r²SCAN run on Ti5Al2CN2 (space group R-3m) finished: magnetization M = 0.0 μB per atom
r²SCAN run on Ac₂InTe (space group P4/mmm, No. 123), no spin finished: V/N = 39 A^3/atom
r²SCAN+rVV10 run on Sr₂CdP₂ (space group Cmc2₁, No. 36) finished: V/N = 27 A^3/atom
r²SCAN run on W finished: rigidity modulus = 162 GPa, elastic modulus = 417 GPa [measured: shear modulus = 150 GPa (approximate), Young's modulus = 405 GPa (293 K)]
rev-vdW-DF2 run on HgGa₂S₂ (space group R3̄m, No. 166) finished: magnetization M = 0.0 μB per atom
r²SCAN run on LaPdCd₂ (space group Cmcm, No. 63), (112) slab finished: workfunction = 3.6 eV
the study of a defect (r²SCAN+rVV10, against HSE06's band edges) run on C6O2F4 (space group P21/c), Sb on F's site finished: E_f(defect) at EF = (EV + EC)/2 for the most favorable chemical potentials = 3.24 eV
the study of a defect in DD-RSH-CAM (in r²SCAN's lattice) run on H-type La2Si2O7 (space group P-1), interstitial F finished: EC − ED (DD-RSH-CAM) = 5.60 eV, EA − E_VBM of the defect (DD-RSH-CAM) = 2.93 eV, DD-RSH-CAM depth of the defect's deepest level from the nearer band edge = 2.93 eV
HSE run on La₄Ga₆O₁₅ (space group Ima2, No. 46) finished: computed band gap = 4.8 eV
HSE run on Cd(OH)2 (space group P-3m1) finished: computed direct band gap = 3.85 eV
r²SCAN+rVV10 run on NiC₆ON₂H₄Cl₂ (space group P2/c, No. 13) finished: rigidity modulus = 12 GPa, elastic modulus = 31 GPa
r²SCAN+rVV10 run on TlIn₅Se₇ (space group P2₁/m, No. 11) finished: V/N = 26 A^3/atom [measured: volume = 25.80 Å³/atom (diffraction)]
r²SCAN run on Ag₂S (space group Cmcm, No. 63) finished: theoretical density = 6.73 g cm⁻³, decomposition energy (negative if stable) = -46 meV atom⁻¹, E_coh = 3.01 eV atom⁻¹ [measured: Ag2S (P21/c): cohesive energy = 3.03 eV per atom (heats of formation); Ag2S (acanthite, P21/c): density = 7.22 g/cm³ (measured density)]
the study of adsorption in the RPA (on RPBE's orbitals and structures) run on HfTaB2 (space group Amm2), (001) surface, sites: 2 finished: RPA energy of F at the top site relative to its most stable non-top site = 0.28 eV
r²SCAN run on Ba₄FeTaO₈ (space group Cmmm, No. 65) finished: heat of formation = -2.9 eV atom⁻¹
r²SCAN+rVV10 run on Sr₃Pd₄Sb₄ (space group Immm, No. 71) finished: V/N = 25 A^3/atom
r²SCAN+rVV10 run on Hg2Cd (space group I4/mmm) finished: heat of formation = 0.0 eV atom⁻¹
DD-r²SCANH with spin-orbit coupling run on inverse spinel Zn₂SnO₄ (space group Imma, No. 74) finished: computed band gap = 3.9 eV
r²SCANh run on Ag8GaRh7S16 (space group C2/m) finished: heat of formation = -0.6 eV atom⁻¹
r²SCAN run on Ti₅VC₆ (space group C2/m, No. 12), Sᵢ (remark: with one C atom pushed out of its site, with the framework broken) finished: binding energy of an extra sulfur atom to the host lattice = -2.67 eV
r²SCAN run on Ra₃Sb₂O₈ (space group R3̄m, No. 166) finished: incompressibility = 68 GPa
r²SCAN+rVV10 run on InSiSe₃ (space group P3̄1m, No. 162) finished: V/N = 25 A^3/atom
r²SCAN run on PdAsS (space group P213) finished: V/N = 18 A^3/atom [measured: volume = 17.56 Å³/atom (diffraction)]
HSE run on K2CdGeS4 (space group I-42m) finished: computed band gap = 3.7 eV
HSE run on Rb₂Pb₂Se₃ (space group C2/c, No. 15) finished: computed direct band gap = 1.56 eV
GGA-PBEsol run on orthorhombic NiSi (space group Pnma, No. 62) finished: theoretical density = 6.11 g cm⁻³, decomposition energy (negative if stable) = -41 meV atom⁻¹, N(EF) = 0.25 per eV per atom [measured: density = 5.92 g/cm³]
HSE run on Cd2ZnO3 (space group Cmc21) finished: magnetization M = 0.0 μB per atom
r²SCAN+rVV10 run on La₄Bi₃Br (space group I4/mmm, No. 139) (remark: 98% if the elements aren't told apart) finished: percentage area of the main crystallographic form in the equilibrium habit = 68 %
r²SCAN run on ordered Mg₀.₄Zn₀.₆ (space group Cmce, No. 64) finished: rigidity modulus = 39 GPa, elastic modulus = 97 GPa
r²SCAN+rVV10 run on Nd₂Ti₂O₅Se₂ (space group I4/mmm, No. 139) finished: incompressibility = 113 GPa
r²SCAN run on OsAl₁₅C₈ (space group P3m1, No. 156) finished: theoretical density = 3.67 g cm⁻³, decomposition energy (negative if stable) = 342 meV atom⁻¹, E_coh = 5.04 eV atom⁻¹, N(EF) = 0.20 per eV per atom
r²SCAN run on Rh3Pd (space group P4/mmm) finished: magnetization M = 0.0 μB per atom